| Compound | Space group | System | Theory | Remark | Result | measured |
|---|---|---|---|---|---|---|
| tetragonal IrNi2 | I4/mmm, #139 | Cu atom occupying a Ni lattice site (Cu_Ni), 1/18 substitution | r2SCAN | - | a-axis length 2.630 Å; unit-cell parameter c 10.27 Å; average nearest-neighbor distance at the 12-coordinate dopant site 2.564 Å; volume change per atom 0.349 % | - |
| tetragonal KAg2PSe4 | I-42m, #121 | (100) slab, slab thickness = 10.3 Å | r2SCAN+rVV10 | - | γ_surf 0.30 J/m2 | - |
| SrPt5Sb | P-1 | neutral Sb-on-Pt antisite (site 2 of 5), 42-atom cell, from the pure elements | PET-OMAD-S (machine-learned potential) | - | formation energy E_f 0.88 eV | - |
| hexagonal TiWMo2Co12 | P-6m2, #187 | - | r2SCAN+rVV10+SOC | - | DOS within ~0.4 eV of E_F 0.843 states/eV per atom | - |
| rhombohedral ScGa3Al3N7 | R3m, #160 | C atom occupying a N lattice site (C_N) (site 4 of 7), with 3.57% carbon | PBEsol | - | theoretical max. energy gap near E_F 0.970 eV; theoretical energy gap between occupied and unoccupied states 0.000 eV | - |
| orthorhombic Ti4N | Cmmm, #65 | neutral Ti vacancy defect (Vac_Ti) (14-fold site), 30-atom supercell | LDA | - | DOS within ~0.4 eV of E_F 1.017 states/eV per atom | - |
| tetragonal Sc5Ru4Ga | P4/mmm, #123 | (101) slab, slab thickness = 9.4 Å | LDA | - | work function Φ 3.88 eV | - |
| rhombohedral AuBi2Sb | R-3m, #166 | - | HSE06 | - | DOS within ~0.4 eV of E_F 0.409 states/eV per atom | - |
| Co4Ni | Immm | (010) surface, 7.0 Å film | PBEsol | - | average nearest-neighbor distance 2.397 Å; slab thickness between the outermost nuclei 5.133 Å; minimum distance between any two atoms 2.388 Å | - |
| trigonal MgYAu2Zn2 | P-3m1, #164 | (11-20) slab, slab thickness = 8.9 Å | HSEsol | - | theoretical band gap 0.00 eV | - |
| cubic BaMgGe | P2_13, #198 | (110) slab, slab thickness = 10.2 Å | r2SCAN | - | γ_surf 0.61 J/m2 | - |
| bismuthinite (Bi2S3) | Pnma | - | r2SCAN+D3(BJ) | - | volume per atom 25.0 Å³/atom | volume 25.11 Å³/atom (diffraction) |
| Na3Ba3PBi2 | P-62m | - | r2SCAN-L | - | average electron effective mass 0.18 m_0 | - |
| orthorhombic Ni3Cu5 | Cmmm, #65 | - | r2SCAN | - | volume per atom 11.0 Å³/atom | - |
| orthorhombic Ca2Pt7GaP3 | F222, #22 | Se atom occupying a P lattice site (Se_P) (4-fold site), 1/12 substitution | r2SCAN | - | a-axis length 5.667 Å; cell length b 5.668 Å; unit-cell parameter c 27.40 Å; average nearest-neighbor distance at the 4-coordinate dopant site 2.480 Å; volume change per atom 1.011 % | - |
| hexagonal Nb3CN2 | P-62m, #189 | - | PET-OMAD-S (machine-learned potential) | - | softest optical mode frequency at q = 0 (negative if unstable) 217.5 1/cm | - |
| WMo4S4Se6 | - | Br atom occupying a Se lattice site (Br_Se) (site 1 of 6) in a sheet, 1/12 substitution | r2SCAN | doubtful | E_vac − E_CBM 4.32 eV | - |
| tetragonal ScZr5Ru4 | P4/mmm, #123 | Hf atom occupying a Zr lattice site (Hf_Zr) (site 3 of 3), 1/20 substitution | r2SCAN+SOC | doubtful: it includes the strain energy of another functional's geometry | energy of substitution -0.25 eV | - |
| tetragonal La3ZnIn2 | P4/mmm, #123 | (101) slab, slab thickness = 10.8 Å | WC | - | γ_surf 1.18 J/m2 | - |
| trigonal Mg3RhPt2 | P-3m1, #164 | - | rev-vdW-DF2 | - | DOS within ~0.4 eV of E_F 0.253 states/eV per atom | - |
| monoclinic Sc2AlNbO7 | Cm, #8 | (010) slab, slab thickness = 13.3 Å | r2SCAN+rVV10 | - | E_vac − E_CBM 2.37 eV | - |
| monoclinic VP4 | C2/m, #12 | (001) slab, slab thickness = 4.9 Å | r2SCAN-L | doubtful: it includes the strain energy of another functional's geometry | γ_surf 1.46 J/m2 | - |
| tetragonal Ti4Mo3Al9 | P4/mmm, #123 | neutral Ti vacancy defect (Vac_Ti) (site 3 of 3), 32-atom supercell | r2SCAN | - | average displacement of first-nearest-neighbor atoms away from the defect site -0.044 Å; maximum change in position of a host atom 0.212 Å | - |
| orthorhombic Sr5Pd2Ag | Fmmm, #69 | neutral Sr vacancy defect (Vac_Sr) (4-fold site), 32-atom supercell | r2SCAN | - | DOS within ~0.4 eV of E_F 0.588 states/eV per atom | - |
| rhombohedral Mg3Zn4S5Se2 | R3m, #160 | neutral Mg self-interstitial (Mg_i), 42-atom cell, μ_i = μ_i(pure element) | r2SCAN | - | formation energy E_f 1.79 eV | - |
| monoclinic ordered AgBr0.5Cl1.5 | Pm, #6 | sheet, 5 ML | rVV10 | doubtful | work function Φ 7.00 eV | - |
| Cu2HgGeS3Te | Cm | (010) surface, 4.0 Å film | HISS+SOC | - | theoretical band gap 2.54 eV | - |
| rhombohedral PbRu2ZrO6 | R3, #146 | neutral Pb vacancy defect (Vac_Pb), 40-atom supercell | HSE12s | - | total spin magnetic moment of the cell 10 Bohr magnetons; largest local magnetic moment (spin contribution) 1.388 Bohr magnetons | - |
| monoclinic ThIn2PbTe4 | P2/m, #10 | Sb atom occupying a Te lattice site (Sb_Te) (next to 3 In, 2 Pb and 1 Th), 1/16 substitution | HSE06 | - | theoretical max. energy gap near E_F 0.436 eV; theoretical energy gap between occupied and unoccupied states 0.000 eV | - |
| triclinic Ti2Ta4Nb | P-1, #2 | neutral antisite Ta on the Nb sublattice (Ta_Nb), 35-atom cell, μ_i = μ_i(pure element) | r2SCAN | - | formation energy E_f 0.07 eV | - |
| tetragonal LaSc2Ga2 | I4/mmm, #139 | (100) slab, slab thickness = 4.4 Å | HSE06 | - | work function Φ 2.71 eV | - |
| tetragonal Ag3Cu2 | P4mm, #99 | (110) slab, slab thickness = 6.1 Å | r2SCAN | - | average nearest-neighbor distance 2.633 Å; slab thickness between the outermost nuclei 4.133 Å; minimum distance between any two atoms 2.387 Å | - |